How well do first-principles methods describe C12H12N6O4 (P-1)?

Volume. Calculations give 9.6 Å³/atom with r2SCAN+rVV10. In the lab it is 10.56 Å³/atom (293 K, diffraction).